{"formula": "B2SO6", "sg": "I-42d", "xc": "PBE0", "calculated E_gap [eV]": 9.41}
{"formula": "Y2RuTe2 (yttrium ruthenium telluride)", "sg": "I-42d", "xc": "HSE06 hybrid DFT", "calculated E_gap [eV]": 0.00}
{"formula": "Ti-Co-Tl-In compound Ti2Co4TlIn", "sg": "R-3m", "xc": "r2SCAN meta-GGA", "calculated E_gap [eV]": 0.00}
{"formula": "PdPt2I6 (palladium platinum iodide)", "sg": "P-1", "case": "start: r²SCAN", "xc": "GW (G₀W₀@r²SCAN)", "calculated E_gap [eV]": 1.40}
{"formula": "Au4Sn5", "sg": "P63/mmc", "xc": "r2SCAN meta-GGA", "calculated E_gap [eV]": 0.00}
{"formula": "Ag2S4O13", "sg": "C2", "xc": "HSE06 hybrid DFT", "calculated E_gap [eV]": 4.90}
{"formula": "ZnBe4S5 (zinc beryllium sulfide)", "sg": "I-4m2", "xc": "HSE06 hybrid DFT", "calculated E_gap [eV]": 3.95}
{"formula": "LiBeH3 (lithium beryllium hydride)", "sg": "P-1", "xc": "r2SCAN meta-GGA", "calculated E_gap [eV]": 5.41}
{"formula": "ZnNiF6 (zinc nickel fluoride)", "sg": "R-3", "xc": "r2SCAN meta-GGA", "calculated E_gap [eV]": 1.89}
{"formula": "enargite (Cu3AsS4)", "xc": "HSE06 hybrid DFT", "calculated E_gap [eV]": 0.95, "observed": "band gap = 1.28 eV (powder, diffuse reflectance absorption edge)"}
{"formula": "In4SnTeBr4", "sg": "Imm2", "xc": "HSEsol", "calculated E_gap [eV]": 0.72}
{"formula": "Cs2MnPdCl6 (cesium manganese palladium chloride)", "sg": "Cmcm", "xc": "r²SCAN+U+rVV10", "calculated E_gap [eV]": 0.86}
{"formula": "RbCaBrCl2", "sg": "P4mm", "xc": "HSE06 hybrid DFT", "calculated E_gap [eV]": 5.96}
{"formula": "Cs4Au3I13", "sg": "Im-3", "xc": "HSE06 hybrid DFT", "calculated E_gap [eV]": 0.58}
{"formula": "Co8P (cobalt phosphide)", "sg": "I4/mmm", "xc": "r2SCAN meta-GGA", "calculated E_gap [eV]": 0.00}
{"formula": "CaB2O4 (calcium metaborate)", "sg": "C2/c", "xc": "r2SCAN meta-GGA", "calculated E_gap [eV]": 6.00}
{"formula": "Cs-Rh-Tl-Pb compound Cs2Rh3Tl2Pb5", "sg": "P-62m", "xc": "r2SCAN meta-GGA", "calculated E_gap [eV]": 0.00}
{"formula": "ZrTaBN", "sg": "Cmcm", "xc": "DFT (PBE)", "calculated E_gap [eV]": 0.00}
{"formula": "Tl6PoO12", "sg": "R-3", "xc": "r2SCAN meta-GGA", "calculated E_gap [eV]": 0.00}
{"formula": "LuAuSe2 (lutetium gold selenide)", "sg": "Pnma", "xc": "HSE06 hybrid DFT", "calculated E_gap [eV]": 2.51}
{"formula": "IrTeBr", "sg": "P-3m1", "xc": "HSE06 hybrid DFT", "calculated E_gap [eV]": 1.55}
{"formula": "CdCl2 (cadmium dichloride)", "sg": "R-3m", "xc": "HSE06+D3", "calculated E_gap [eV]": 4.92, "observed": "band gap = 6.4 eV (single crystal, near-normal-incidence reflectance)"}
{"formula": "K5NaP2", "sg": "P-6m2", "xc": "evGW0", "calculated E_gap [eV]": 1.15}
{"formula": "KVO3 (potassium vanadium trioxide)", "sg": "Pbcm", "xc": "HSE06 hybrid DFT", "calculated E_gap [eV]": 4.62, "observed": "band gap = 3.1 eV (powder, 295 K, diffuse reflectance)"}